With r2SCAN meta-GGA, we obtain for EuRhSi (I4$_1$md, tetragonal) a shear modulus of 24 GPa and a Young's modulus of 66 GPa.
Calculations on Co$_5$Fe$_4$Ge$_3$ (P3m1, trigonal) with r2SCAN meta-GGA yield a volume of 11.5 Å³ per atom.
Calculations on B$_2$Ir$_3$Sc (P6/mmm, hexagonal) with r2SCAN meta-GGA yield a shear modulus of 150.1 GPa and a Young's modulus of 380 GPa.
Calculations on Cs$_2$CuF$_6$Mn (I4/mmm, tetragonal) with r²SCAN+rVV10 yield a largest atomic moment of 3.85 μB, a magnetisation of 0.30 T, a size of the spin polarisation at Fermi level of 100 % and a lead of parallel spins over the best other order of 28 meV per magnetic atom.
Calculations on CsNO2 (Cmcm) with r²SCAN+rVV10 yield a formation energy of -1.04 eV per atom. In the lab, CsNO2 (Pm-3m) shows a formation enthalpy of -85 kcal/mol (298 K).
Calculations on Cl$_2$Co (P4$_2$/nmc, tetragonal) with r²SCAN+U+rVV10 yield an exfoliation energy of 13.1 meV/Å².
Calculations on AgGaLu (P-62m, hexagonal) with r2SCAN meta-GGA yield a density of 9.87 g/cm³, a cohesive energy of 3.78 eV/atom and a states at Fermi level of 0.26 per eV per atom.
Calculations on CrMoO$_6$Sr$_2$ (Fm-3m, cubic) (transition: Curie) with PBE force theorem, Monte Carlo yield a Curie temperature by the force theorem of 525 K. In the lab, it shows a Curie temperature of 473 K (B-site ordered perovskite).
With r²SCAN+rVV10, we obtain for AuCsSe$_3$U (Cmcm, orthorhombic) (remark: the magnetic order is undecided) a magnetic moment of 0.33 μB per atom.
With r²SCAN+U+rVV10, we obtain for Rb2MnAuF8 (C2/m) a formation energy of -2.44 eV per atom.
With r2SCAN meta-GGA, we obtain for LiBF4 (I41/amd) a volume of 9.5 Å³ per atom. Experiment gives LiBF4 (P3121) a volume of 12.67 Å³/atom (200 K, diffraction).
With r²SCAN+rVV10, we obtain for HLuO (F-43m, cubic) a volume of 11.2 Å³ per atom.
Calculations on BeNa$_2$O$_4$Si (I-4, tetragonal) with Slack's formula on r²SCAN's elastic constants yield a lattice thermal conductivity at 300 K by Slack's formula of 11.6 W/(m K).
Calculations on MoTi (Cmmm, orthorhombic) with r2SCAN meta-GGA yield a density of 7.48 g/cm³, a cohesive energy of 5.25 eV/atom and a states at Fermi level of 1.33 per eV per atom.
Calculations on YCuAs (Pnma) with r2SCAN meta-GGA yield a density of 6.84 g/cm³, an energy above competing phases of 329 meV/atom, a cohesive energy of 4.51 eV/atom and a states at Fermi level of 0.47 per eV per atom.
With r2SCAN meta-GGA, we obtain for Pd$_3$S$_4$U (Pm-3n, cubic) a density of 7.62 g/cm³, an energy above competing phases of -18 meV/atom, a cohesive energy of 4.68 eV/atom and a states at Fermi level of 0.26 per eV per atom.
With r2SCAN meta-GGA, we obtain for B$_2$TaYb (Amm2, orthorhombic) a formation energy of -0.38 eV per atom.
With r²SCAN+rVV10, we obtain for Br$_2$Ca$_3$Co$_2$O$_4$ (Immm, orthorhombic) (remark: the magnetic order is undecided) a largest atomic moment of 2.04 μB, a magnetisation of 0.00 T, a size of the spin polarisation at Fermi level of 0.0 % and a lead of parallel spins over the best other order of -0.5 meV per magnetic atom.
Calculations on BeO$_3$Zn$_2$ (Cc, monoclinic) with DFT (PBE) yield a density of 5.08 g/cm³ and a cohesive energy of 4.36 eV/atom.
Calculations on Br$_6$Cs$_2$HgSr (Fm-3m, cubic) with HSE06 hybrid DFT yield a computed band gap of 3.18 eV.
With DFT (PBE), we obtain for Ba$_2$NiSi$_3$ (P-62m, hexagonal) a volume of 26.9 Å³ per atom.
With r2SCAN meta-GGA, we obtain for LiPS$_4$Zn (I-4, tetragonal) a magnetic moment of 0.00 μB per atom.
With HSE06 hybrid DFT, we obtain for ordered ZrI$_{1.5}$Br$_{0.5}$ (P2$_1$/m, monoclinic) a computed least direct gap of 0.83 eV.
With G0W0 from r²SCAN, we obtain for KPO3 (P212121) a computed excess of the least direct gap over the band gap by G0W0, before the exciton of 0.03 eV.